- C7H4NiO2S7 (C2/c): rVV10 lowest ω_opt(Γ) (< 0 if imaginary) 32.23 cm-1
- C4Ge2Si3Sn3 (Cm, no. 8): LAK average DOS within approximately ±0.4 eV of the Fermi level 0.095 states/eV per atom
- In3AlNP3 (P3m1): GGA-PBEsol enthalpy of formation -0.13 eV atom⁻¹
- Cs2AlH4F (P4/mmm): r²SCAN median photon energy hν for optical transitions 9.510 eV
- CoPdV6 (Pm-3, no. 200): HSE average DOS within approximately ±0.2 eV of the Fermi level 0.781 states/eV per atom
- Al2Pd5Y (I4/mmm, no. 139): r²SCAN enthalpy of formation -0.97 eV atom⁻¹
- CoFePt2 (P4/mmm, no. 123): v2-sregTM net spin moment 1.42 μ_B/atom
- Se8Sn3Zr (P-3m1, no. 164), +2.25% [11-20]/[0001] shear strain: rev-vdW-DF2 total energy per atom referenced to zero strain 0.352 meV per atom, shear stress σ_s 0.206 GPa
- Y2PdZnO6 (R-3): GGA-PBEsol computed minimum direct band gap 1.660 eV
- SSeV (Pm, no. 6), AFM, alternating (010) planes: v2-sregTM average DOS within approximately ±0.4 eV of the Fermi level 0.626 states/eV per atom, largest local magnetic moment (spin contribution) 0.362 Bohr magnetons
- LaRbS2 (R-3m, no. 166): GGA-PBEsol volume per atom 29.7 Å³ per atom [experiment: volume = 30.54 Å³/atom (293 K, diffraction)]
- AgAuCs2Se2 (P-6m2, no. 187): vdW-DF3-opt1 (remark: without LO-TO splitting) ω_max(Γ) 155 cm-1